Computed values

When beta-sodium disulfide ((11-20) in-plane biaxial strain of +3%, no out-of-plane cell relaxation) is calculated with HSE06@PBE, the calculated smallest direct gap is 2.237 eV. In the lab, BiFeO3 (R3c) at ambient pressure shows a volume of 12.40 Å³/atom (10 K, diffraction). We ran PBEsol on rhombohedral BFO in R3m, rhombohedral (under 12 GPa pressure) and found that its volume is 11 Å³/atom. We ran PBE+D3(BJ) on trigonal ordered WS<sub>1.25</sub>Se<sub>0.75</sub> in P3m1, trigonal and found that its lattice constant a is 3.199 Å, its lattice constant c is 24.76 Å, its density is 8.571 g/cm³ and its mean distance to the nearest neighbour is 2.451 Å. We ran PBE on Li2TaNbO6 in R3 (+3% uniaxial strain along [0001], other dimensions held) and found that its calculated band gap is 3.5 eV. When a free-standing 2D crystal of Si<sub>3</sub>H (under an in-plane biaxial strain of -2%) is calculated with HSE06, the ionization energy is 4.8 eV. We ran PBEsol on Mg3PSb in P3m1 (at 4 GPa) (remark: doubtful) and found that its static permittivity is 21. We ran PBEsol on monoclinic AgCu<sub>3</sub>As<sub>4</sub>S<sub>4</sub> in Pm, monoclinic (under biaxial strain of -2% in the (001) plane) and found that its density of states within about 0.4 eV of the Fermi level is 0.100 states/eV per atom, its energy relative to the unstrained cell is 6.354 meV/atom and its mean in-plane stress, positive in tension is -2.526 GPa. When a free-standing 2D crystal of MgC<sub>12</sub> is calculated with PBE (remark: doubtful), the work function is 3.9 eV.